{"formula": "SiS2", "case": "sheet, two layers, turned 180°, S over a deeper S", "xc": "r2SCAN+D4", "electron affinity [eV]": 5.0}
{"formula": "Zr3Ti3Sn2", "sg": "P-6m2", "case": "1 + 1 superlattice", "xc": "SCAN", "reflectance at 589 nm [%]": 55.72, "refractive index at 589 nm": 2.847, "extinction coefficient at 589 nm": 3.304, "refractive index at 193 nm": 1.674, "extinction coefficient at 193 nm": 2.618}
{"formula": "intermetallic Cr5Sn", "sg": "Cmmm", "xc": "DFT (PBEsol)", "volume [Å³ per atom]": 13}
{"formula": "intermetallic NiIn2", "sg": "I4/mcm", "xc": "DFT (r2SCAN)", "formation energy [eV per atom]": -0.1}
{"formula": "intermetallic Zr6CdIn", "sg": "Pm-3", "case": "(1,1) superlattice", "xc": "DFT (PBEsol)", "remark": "doubtful: the average over energy may be far from the value at the Fermi level itself, and can even change the other way", "density of states within about 0.4 eV of the Fermi level [states/eV per atom]": 0.926}
{"formula": "LaPd2SbAs", "sg": "P4/nmm", "xc": "DFT (r2SCAN)", "formation energy [eV per atom]": -1.0}
{"formula": "yttrium phosphide Y5P", "sg": "R-3m", "xc": "DFT (r2SCAN)", "lattice constant a [Å]": 3.766, "lattice constant c [Å]": 45.75, "density [g/cm³]": 4.215, "mean distance to the nearest neighbour [Å]": 3.168, "mean distance from P to its 6 nearest neighbours [Å]": 2.728}
{"formula": "TiCdMg2", "sg": "P4/mmm", "xc": "SevenNet-0 (machine-learned potential)", "shear modulus (Hill average) [GPa]": 15.04, "Young's modulus (Hill average) [GPa]": 41.21, "elastic constant C11 [GPa]": 65.09, "elastic constant C12 [GPa]": 53.43, "elastic constant C13 [GPa]": 44.00, "elastic constant C33 [GPa]": 63.44}
{"formula": "Sr2CuBi", "sg": "Fm-3m", "xc": "mBJ", "calculated band gap [eV]": 0.2}
{"formula": "CuBSeS", "sg": "I212121", "case": "(1,1) superlattice", "xc": "hybrid DFT (HSE06)", "mean distance from S to its 2 nearest neighbours [Å]": 1.937}
{"formula": "monoclinic CoGe", "xc": "DFT (PBEsol)", "calculated band gap [eV]": 0.0, "expt.": "CoGe (P213): band gap = 0 eV (metallic, no gap)"}
{"formula": "manganese selenide MnSe", "sg": "P63/mmc", "xc": "DFT (r2SCAN)", "remark": "not the ground state; doubtful: it relaxed to a cell whose proportions differ from the given one's by over 8%", "formation energy [eV per atom]": -0.8, "expt.": "MnSe (Fm-3m): formation enthalpy = -154.9 kJ/mol"}
{"formula": "intermetallic Cu5Au5Sn2", "sg": "P2", "case": "(1,1) superlattice", "xc": "hybrid DFT (HSE06)", "formation energy [eV per atom]": -0.1}
{"formula": "intermetallic CoZnSn", "sg": "Amm2", "xc": "DFT (PBEsol)", "formation energy [eV per atom]": -0.1}
{"formula": "potassium sodium niobium oxide KNaNb2O6", "sg": "Pmma", "case": "(2,2) superlattice", "xc": "BEEF-vdW", "remark": "doubtful: it includes the strain energy of another functional's geometry", "formation energy [eV per atom]": -2.5}
{"formula": "InGa3PNAs2", "sg": "Pmm2", "case": "(1,1) superlattice", "xc": "DFT (PBEsol)", "formation energy [eV per atom]": -0.1}
{"formula": "hafnium zirconium titanium germanide HfZrTi2Ge2", "sg": "P21/m", "case": "(2,2) superlattice", "xc": "WC", "density of states within about 0.4 eV of the Fermi level [states/eV per atom]": 0.806}
{"formula": "intermetallic PdRu", "sg": "P-6m2", "case": "(1,1) superlattice", "xc": "LAK", "density of states within about 0.4 eV of the Fermi level [states/eV per atom]": 1.346}
{"formula": "VMo2", "sg": "P-3m1", "xc": "DFT (r2SCAN)", "density of states within about 0.4 eV of the Fermi level [states/eV per atom]": 0.594}
{"formula": "intermetallic Hf2Ta2WRu", "sg": "P4/mmm", "case": "(1,1) superlattice", "xc": "PBEsol+DMFT", "calculated band gap [eV]": 0.0}
{"formula": "cesium rubidium platinum antimonide CsRb3Pt2Sb4", "sg": "Amm2", "xc": "DFT (r2SCAN)", "volume [Å³ per atom]": 37}
{"formula": "argutite (GeO2)", "xc": "hybrid DFT (HSE06)", "density [g/cm³]": 6.247, "mean distance to the nearest neighbour [Å]": 1.873, "lattice constant a [Å]": 4.407, "lattice constant c [Å]": 2.864, "mean distance from Ge to its 6 nearest neighbours [Å]": 1.885, "expt.": "density = 6.239 g/cm³ (tetragonal, 298 K), a = 4.394, c = 2.852 Å (rutile)"}
{"formula": "intermetallic Mn2Ir5Rh5", "sg": "Pmmm", "case": "(1,1) superlattice", "xc": "DFT (PBEsol)", "calculated band gap [eV]": 0.0}
{"formula": "HfFeIr2Co2AlGa", "sg": "Pm", "case": "(2,2) superlattice", "xc": "MACE-MPA-0 (machine-learned potential)", "shear modulus (Hill average) [GPa]": 63.45, "Young's modulus (Hill average) [GPa]": 173.0, "Poisson's ratio (Hill average)": 0.363, "longitudinal speed of sound in a polycrystal [km/s]": 4.872, "transverse speed of sound in a polycrystal [km/s]": 2.260, "elastic Debye temperature [K]": 315.0}